First-principles data

MgMn$_{3}$Te$_{4}$ (P$\bar{4}$m2, no. 115), neutral missing Mn atom (V$_{Mn}$) (site 1 of 2), supercell size: 32 atoms by PBE => calculated largest spacing between adjacent energy levels near the Fermi level 1.021 eV, calculated gap between the highest occupied and lowest unoccupied levels 0.000 eV
KLiNb$_{2}$O$_{6}$ (C2, no. 5), Nb-site Zr (Zr$_{Nb}$) (site 1 of 2), 1/6 substitution by HSE06@PBE => calculated largest spacing between adjacent energy levels near the Fermi level 2.902 eV, calculated gap between the highest occupied and lowest unoccupied levels 2.660 eV, M$_{tot}$ per cell 1 μB, largest atomic spin magnetic moment 0.292 μB
AlBN$_{2}$ (P3m1, no. 156) by AM05 => calculated largest spacing between adjacent energy levels near the Fermi level 4.021 eV, calculated gap between the highest occupied and lowest unoccupied levels 4.021 eV
BiSbTe$_{3}$, neutral Bi antisite on the Te site (Bi$_{Te}$) (next to 1 Bi and 2 Sb) in a sheet, supercell size: 20 atoms by PBEsol => calculated largest spacing between adjacent energy levels near the Fermi level 0.579 eV, calculated gap between the highest occupied and lowest unoccupied levels 0.000 eV
ordered CdSe$_{0.5}$Te$_{0.5}$ (P$\bar{4}$m2, no. 115), Se-site As (As$_{Se}$), 1/8 substitution by PBE => calculated largest spacing between adjacent energy levels near the Fermi level 0.289 eV, calculated gap between the highest occupied and lowest unoccupied levels 0.000 eV
ordered Ga$_{0.625}$Al$_{0.375}$N (P3m1, no. 156), Ga-site Hg (Hg$_{Ga}$) (site 2 of 5), 1/15 substitution by B3LYP (remark: doubtful: the moment doesn't fit the electron count, so bands are partly filled on this k-mesh) => calculated largest spacing between adjacent energy levels near the Fermi level 2.254 eV, calculated gap between the highest occupied and lowest unoccupied levels 0.000 eV, M$_{tot}$ per cell 0.556 μB, largest atomic spin magnetic moment 0.141 μB
KMgScN$_{2}$ (P$\bar{4}$m2, no. 115) by PBEsol => calculated largest spacing between adjacent energy levels near the Fermi level 1.546 eV, calculated gap between the highest occupied and lowest unoccupied levels 1.546 eV
K$_{4}$Ta$_{2}$Sb$_{2}$O$_{11}$N (Amm2, no. 38), near pair by LDA => calculated largest spacing between adjacent energy levels near the Fermi level 0.897 eV, calculated gap between the highest occupied and lowest unoccupied levels 0.000 eV
NaCdP (P6$_{3}$mc, no. 186), neutral P interstitial (P$_{i}$), supercell size: 24 atoms by r2SCANh => calculated largest spacing between adjacent energy levels near the Fermi level 0.464 eV, calculated gap between the highest occupied and lowest unoccupied levels 0.000 eV, M$_{tot}$ per cell 1 μB, largest atomic spin magnetic moment 0.152 μB
beta-lithium orthophosphate, O-site N (N$_{O}$) (site 2 of 3), 1/16 substitution by r2SCAN => calculated largest spacing between adjacent energy levels near the Fermi level 4.276 eV, calculated gap between the highest occupied and lowest unoccupied levels 1.554 eV; vs lab value: undoped Li3PO4 (Pnma): optical gap 8.37 eV (single crystal, 78 K, optical absorption edge at K = 100 cm-1)
β-Ge3N4 (P63/m) by RPBE => calculated largest spacing between adjacent energy levels near the Fermi level 2.257 eV, calculated gap between the highest occupied and lowest unoccupied levels 2.257 eV
Ga$_{2}$AlAs$_{3}$ (Cm, no. 8), neutral As antisite on the Al site (As$_{Al}$), supercell size: 30 atoms by LDA (remark: doubtful) => calculated largest spacing between adjacent energy levels near the Fermi level 0.492 eV, calculated gap between the highest occupied and lowest unoccupied levels 0.492 eV
Ga4ScAlN6 (Cm), P substituting for N (site 2 of 6), 1 in 18 by HSE06+D3(BJ)-ATM => calculated largest spacing between adjacent energy levels near the Fermi level 2.941 eV, calculated gap between the highest occupied and lowest unoccupied levels 2.941 eV
fluorite zirconium(IV) oxide, neutral Li in an interstitial position (Li$_{i}$), supercell size: 24 atoms by PBEsol => calculated largest spacing between adjacent energy levels near the Fermi level 3.092 eV, calculated gap between the highest occupied and lowest unoccupied levels 0.000 eV; vs lab value: undoped ZrO2 (cubic fluorite, Fm-3m): band gap 5.8 eV (indirect)
ordered Hf$_{0.25}$Ti$_{0.75}$O$_{2}$ (P2/m, no. 10), O-site Cl (Cl$_{O}$) (site 3 of 4), x_Cl = 6.25% by PBEsol => calculated largest spacing between adjacent energy levels near the Fermi level 1.788 eV, calculated gap between the highest occupied and lowest unoccupied levels 0.033 eV
Si$_{6}$ON$_{7}$ (P1, no. 1), near pair by PBE => calculated largest spacing between adjacent energy levels near the Fermi level 2.316 eV, calculated gap between the highest occupied and lowest unoccupied levels 2.316 eV
SnPtS4 (Imma), neutral S-on-Pt antisite, 24-atom cell by HSE06@PBE => calculated largest spacing between adjacent energy levels near the Fermi level 1.457 eV, calculated gap between the highest occupied and lowest unoccupied levels 1.457 eV
Ga$_{4}$Al$_{3}$As$_{7}$ (Cm, no. 8), neutral missing Ga atom (V$_{Ga}$) (site 3 of 4), supercell size: 42 atoms by PBE (remark: doubtful) => calculated largest spacing between adjacent energy levels near the Fermi level 0.247 eV
ordered Ga$_{0.25}$Al$_{0.75}$N (P3m1, no. 156), +3% biaxial strain in the (0001) plane by B3LYP => calculated largest spacing between adjacent energy levels near the Fermi level 4.831 eV, calculated gap between the highest occupied and lowest unoccupied levels 4.831 eV; vs lab value: Ga0.25Al0.75N (alloy, wurtzite, P63mc): band gap 5.25 eV (film, 300 K, deep-UV photoluminescence)
K$_{2}$As$_{2}$SnS$_{6}$ (P$\bar{3}$, no. 147), As-site Si (Si$_{As}$), 1/6 substitution by PBEsol => calculated largest spacing between adjacent energy levels near the Fermi level 0.902 eV, calculated gap between the highest occupied and lowest unoccupied levels 0.000 eV; vs lab value: undoped K2As2SnS6 (P-3): band gap 1.89 eV (powder, diffuse reflectance)
calcite-type InBO3 (R-3c), neutral O vacancy, 40-atom cell by r2SCAN => calculated largest spacing between adjacent energy levels near the Fermi level 2.720 eV, calculated gap between the highest occupied and lowest unoccupied levels 2.720 eV; vs lab value: undoped InBO3 (R-3c): band gap 5.4 eV (powder)
Al$_{3}$PAs$_{2}$ (P3m1, no. 156), neutral As antisite on the P site (As$_{P}$), supercell size: 24 atoms by HSE06@PBE => calculated largest spacing between adjacent energy levels near the Fermi level 1.980 eV, calculated gap between the highest occupied and lowest unoccupied levels 1.980 eV
bismuth oxyselenide (I4/mmm, no. 139), neutral missing O atom (V$_{O}$), supercell size: 25 atoms by PBEsol => calculated largest spacing between adjacent energy levels near the Fermi level 0.573 eV, calculated gap between the highest occupied and lowest unoccupied levels 0.573 eV
alpha-KHF2 (I4/mcm), Rb substituting for K, 1 in 8 by r2SCAN => calculated largest spacing between adjacent energy levels near the Fermi level 7.958 eV, calculated gap between the highest occupied and lowest unoccupied levels 7.958 eV
ordered Mg$_{0.5}$Hg$_{0.5}$S (R3m, no. 160) by vdW-DF-C09 => calculated largest spacing between adjacent energy levels near the Fermi level 0.791 eV, calculated gap between the highest occupied and lowest unoccupied levels 0.791 eV
ilmenite-type ZnGeO3 (R-3) by PBE0@PBE => calculated largest spacing between adjacent energy levels near the Fermi level 4.668 eV, calculated gap between the highest occupied and lowest unoccupied levels 4.668 eV
24R-SiC (R3m) by r2SCAN => calculated largest spacing between adjacent energy levels near the Fermi level 2.094 eV, calculated gap between the highest occupied and lowest unoccupied levels 2.094 eV; vs lab value: band gap 2.73 eV (24R, indirect, exciton energy gap, free-exciton binding energy not added, low temperature, optical absorption and luminescence)
Mg2CdZn3O6 (Cm), Li substituting for Mg (site 2 of 2), 1 in 6 by r2SCAN => calculated largest spacing between adjacent energy levels near the Fermi level 1.767 eV, calculated gap between the highest occupied and lowest unoccupied levels 0.000 eV
elemental selenium (C2, no. 5), +2% biaxial strain in the (11$\bar{2}$0) plane by r2SCAN => calculated largest spacing between adjacent energy levels near the Fermi level 0.470 eV, calculated gap between the highest occupied and lowest unoccupied levels 0.470 eV; vs lab value: unstrained Se (gray, helical chains, P3121): band gap 1.84 eV
ScGe$_{2}$SbTe$_{5}$ (P3m1, no. 156) by LDA => calculated largest spacing between adjacent energy levels near the Fermi level 0.416 eV, calculated gap between the highest occupied and lowest unoccupied levels 0.416 eV
ZrSn$_{2}$S$_{6}$, 2D slab by HSE06 => calculated largest spacing between adjacent energy levels near the Fermi level 1.891 eV, calculated gap between the highest occupied and lowest unoccupied levels 1.891 eV
magnesium telluride (I4/mmm, no. 139), Mg-site Sb (Sb$_{Mg}$), 12.5% Sb doping, +1.5% biaxial strain in the (001) plane by r2SCAN (remark: doubtful: the moment doesn't fit the electron count, so bands are partly filled on this k-mesh) => calculated largest spacing between adjacent energy levels near the Fermi level 0.547 eV, calculated gap between the highest occupied and lowest unoccupied levels 0.000 eV; vs lab value: undoped MgTe (F-43m): band gap 3.6 eV